First-principles data

Calculations on InAl2As2Sb (Pm) with HSE06 yield a computed smallest direct gap of 0.922 eV.

When unstrained ZnS (2H, P63mc) is measured, the band gap is 3.91 eV (2 K, gap at Gamma). With r2SCAN, we obtain for wurtzite ZnS (P6₃mc, hexagonal) (-1.6% [11-20] uniaxial strain) a computed smallest direct gap of 2.741 eV.

With HSE06, we obtain for monoclinic LaGaSe₂ (P2₁, monoclinic) a computed smallest direct gap of 1.257 eV, a hole mass (harmonic mean over directions) of 0.545 m_e, a shear modulus (Hill average) of 35.41 GPa, a Young's modulus (Hill average) of 87.04 GPa, a Poisson's ratio (Hill average) of 0.229 and a longitudinal speed of sound in a polycrystal of 4.072 km/s.

With HSE06, we obtain for CaCd3ZnTe5 (R3m) a computed smallest direct gap of 1.749 eV.

Experiment gives CaSnN2 (R-3m) a band gap of 2.3 eV (UV-vis diffuse reflectance). Calculations on tetragonal CaSnN₂ (P4/nmm, tetragonal) with LDA yield a computed smallest direct gap of 1.132 eV.

Calculations on CaSi2O5 (C2/c) (on the lattice of CaGe2O5) with HSE06 yield a computed smallest direct gap of 5.820 eV.

Calculations on ZrS2 (P63mc) (+2.4% uniaxial strain along [0001]) with DD-r²SCANH yield a computed smallest direct gap of 2.663 eV.

With HSE06, we obtain for monoclinic KAg₂SbSe₃S (Cm, monoclinic) a computed smallest direct gap of 1.621 eV.